Computed values

[PBE] Na2LiRh3O6 in C2/m, monoclinic: mean atomic volume = 11 Å^3/atom
[MACE-MPA-0 (machine-learned potential)] Cs4NaLiCo2F12 in R3m: mean atomic volume = 18 Å^3/atom
[PBEsol] HfFe6Ge6 in P6/mmm, hexagonal (remark: not the ground state): mean atomic volume = 13 Å^3/atom; vs expt.: volume = 13.47 Å³/atom (diffraction)
[r2SCAN] ordered Cs0.25Rb0.75H in Pm-3m, cubic: mean atomic volume = 29 Å^3/atom
[PET-MAD-S 1.6+D3(BJ) (machine-learned potential)] luzonite-type In0.25Ga0.75P in P-43m, cubic: mean atomic volume = 21 Å^3/atom
[PET-OMat-S+D3(BJ) (machine-learned potential)] Sb6Se2Te7 in C2/m, monoclinic: mean atomic volume = 31 Å^3/atom
[PET-OMAD-S (machine-learned potential)] LaRhGe3 in I4mm, tetragonal: mean atomic volume = 19 Å^3/atom
[PET-OMat-S (machine-learned potential)] Pb3CdS4 in R-3m, rhombohedral: mean atomic volume = 25 Å^3/atom
[SevenNet-0+D3(BJ) (machine-learned potential)] HfZrTi2O8 in C222, orthorhombic: mean atomic volume = 13 Å^3/atom
[PBE+D3(BJ)] TiSSe in P3m1, trigonal: mean atomic volume = 19 Å^3/atom
[PBEsol] Sc2AlInN4 in Cm, monoclinic: mean atomic volume = 11 Å^3/atom
[PET-OMat-S (machine-learned potential)] PtFeNi6 in Fm-3m: mean atomic volume = 12 Å^3/atom
[PBEsol] titanium in Im-3m, cubic: mean atomic volume = 16 Å^3/atom; vs expt.: volume = 17.68 Å³/atom (298 K, diffraction)
[PBE+D3(BJ)] ordered In0.5Ga0.5S in R3m, rhombohedral: mean atomic volume = 24 Å^3/atom
[PET-MAD-S 1.6+D3(BJ) (machine-learned potential)] ordered W0.5Mo0.5Se2 in Pmmn, orthorhombic: mean atomic volume = 21 Å^3/atom
[PET-MAD-S 1.6 (machine-learned potential)] NaLi2Sc3N3Cl3 in Cm, monoclinic: mean atomic volume = 15 Å^3/atom